DFT results

CuZr (R-3m); PBEsol; density of states within about 0.2 eV of the Fermi level 1.042 states/eV per atom; mean Fermi velocity 3.989 10⁵ m/s; energy relative to the Cm structure 325.5 meV/atom
WMo$_2$ (Fmmm), +0.75% isotropic strain within the (001) plane; PBE; density of states within about 0.2 eV of the Fermi level 0.554 states/eV per atom; mean Fermi velocity 7.424 10⁵ m/s; energy relative to the unstrained cell 2.343 meV/atom; mean in-plane stress, positive in tension 3.326 GPa
MnFe$_4$Co$_3$ (Cmm2), under biaxial strain of +1.5% in the (001) plane, other dimensions fixed; PBE; density of states within about 0.2 eV of the Fermi level 0.994 states/eV per atom; spin polarisation near the Fermi level -11.60 %; largest spin moment on one atom 2.640 μB; mean in-plane stress, positive in tension 5.963 GPa
half-Heusler MgAuSn, uniaxial [110] strain of +2.4%; r²SCAN; density of states within about 0.2 eV of the Fermi level 0.334 states/eV per atom; mean Fermi velocity 10.19 10⁵ m/s
Co$_2$PtNiSi$_4$ (Pm), under biaxial strain of -1.5% in the (001) plane, other dimensions fixed; PBE; density of states within about 0.2 eV of the Fermi level 0.299 states/eV per atom; energy relative to the unstrained cell 7.816 meV/atom; mean in-plane stress, positive in tension -6.947 GPa
α-scandium; PBE; density of states within about 0.2 eV of the Fermi level 2.021 states/eV per atom; shear modulus (Hill average) 31.91 GPa; Young's modulus (Hill average) 80.05 GPa; elastic constant C11 100.2 GPa; elastic constant C12 37.63 GPa; elastic constant C13 28.21 GPa; vs experimental value: shear modulus 29.7 GPa (α), Young's modulus 75.2 GPa (298 K), C11 98.6 GPa (single crystal, 300 K), C12 45.7 GPa (hcp, single crystal, 298 K), C13 29.5 GPa (single crystal, 300 K)
Nb2AlC MAX phase (P63/mmc), at 6 GPa; r²SCAN; density of states within about 0.2 eV of the Fermi level 0.346 states/eV per atom
LaSbTe (P4/nmm), -1.6% isotropic strain within the (110) plane; PBE (remark: doubtful); density of states within about 0.2 eV of the Fermi level 0.236 states/eV per atom